Cd2Mg2STe3 [No. 25] was studied in r2SCAN, where its ρ equals 4.531 g/cc, its ⟨d_NN⟩ equals 2.697 Å, its cell length a equals 4.490 Å, its b lattice parameter equals 4.507 Å, its c lattice constant equals 12.46 Å and its average distance from the Mg site to its 4 nearest neighbors equals 2.714 Å.

Co2ZnZr [No. 139] (on the lattice of VCo2Zn) was studied in PBEsol, where its lowest ω_opt(Γ) (< 0 if imaginary) equals 263.8 1/cm.

Within r2SCAN, scandium(III) selenide [No. 148] is found to have a computed minimum direct band gap of 1.500 eV. As measured, Sc2Se3 (Fddd) has a band gap of 2.13 eV.

Within PET-OMat-S (machine-learned potential), HgSc2Se2Te2 [No. 5] is found to have a K_0 of 17 GPa.

solid hydrogen peroxide (HO) [No. 92] was studied in rVV10 (remark: without LO-TO splitting), where its highest optical phonon frequency at Γ equals 3188 1/cm.

AlGa [No. 187] (on the lattice of MgGa) was studied in HSE06, where its computed band-gap energy equals 0.00 eV.

Cd6Co2Ni3Rh [No. 71] was studied in LDA, where its computed band-gap energy equals 0.00 eV.

Within r2SCAN, In2TiF6 [C2/m] (+1.5% shear strain between [001] and [010]) (remark: doubtful: it relaxed to a cell whose proportions differ from the given one's by over 8%) is found to have an ε_s of 25.9.

Within PET-OMat-S (machine-learned potential), monoclinic Ba2BiO6Sb is found to have a mean atomic volume of 16.3 Å³ per atom. Measurements on Ba2BiO6Sb (C2/m) find a volume of 15.54 Å³/atom (diffraction).

HfMoP [No. 189] (on the lattice of HfTiP) was studied in r2SCAN, where its computed band-gap energy equals 0.00 eV.

CdLi2P2Zn [No. 160] was studied in PET-MAD-S 1.6 (machine-learned potential), where its enthalpy of formation equals -0.61 eV/atom.

Within r2SCAN, GaInPSb [No. 129] (on the lattice of InGaSbAs) (remark: without LO-TO splitting) is found to have a highest optical phonon frequency at Γ of 278 1/cm.